First-principles data

MgAl2GeO6 (space group R3) | PBEsol | theoretical smallest direct gap: 4.428 eV
tetragonal ordered Rb₀.₅K₁.₅S (space group P4̄m2) | B1WC | theoretical band gap: 3.20 eV
trigonal ordered CdS₀.₂₅Se₀.₂₅Te₀.₅ (space group P3m1) | MACE-MPA-0 (machine-learned potential) | volume: 32.5 Å³/atom
tetragonal Mn₂CoZn (space group P4mm) | PBEsol (remark: doubtful; without LO-TO splitting) | top optical phonon: 274 cm-1
orthorhombic K₃TaS₂Se₂ (space group Fmm2) | PBEsol | bulk modulus: 17 GPa
BiNbO4 (space group Cmc21), +2% biaxial strain in the (001) plane, other dimensions held | r2SCAN | energy relative to the unstrained cell: 9.709 meV/atom | mean in-plane stress, positive in tension: 5.410 GPa
trigonal ordered Si₀.₅Ge₀.₅ (space group P3m1), +4.5% biaxial strain in the (0001) plane | PBEsol (remark: without LO-TO splitting) | top optical phonon: 385 cm-1; vs experimental value: Si0.5Ge0.5 (diamond-type random alloy, Fd-3m): highest zone-centre phonon = 490 cm⁻¹ (film, 300 K, Raman scattering)
tetragonal Ti₃Au (space group P4/mmm), +2% biaxial strain in the (001) plane, other dimensions held | SCAN | density of states within about 0.2 eV of the Fermi level: 1.023 states/eV per atom | mean Fermi velocity: 2.035 10⁵ m/s